PBEsol predicts that HfMoN2 (space group P-6m2) (-1.6% uniaxial strain along [1-100]) has a cell volume per atom of 12.3 Å³ per atom.

Experiment gives Li3Sb (Fm-3m) a volume of 17.75 Å³/atom (diffraction). PBEsol predicts that Li3Sb (space group P4/mmm, tetragonal) has a cell volume per atom of 17.9 Å³ per atom.

PBEsol predicts that Fe3Pt5 (space group Pm) has a cell volume per atom of 13.9 Å³ per atom.

When unstrained KAuS (Cmcm) is measured, the volume is 26.89 Å³/atom (diffraction). r²SCAN predicts that KAuS (space group Cmcm, orthorhombic) (uniaxial [001] strain of -0.8%) has a cell volume per atom of 27.4 Å³ per atom.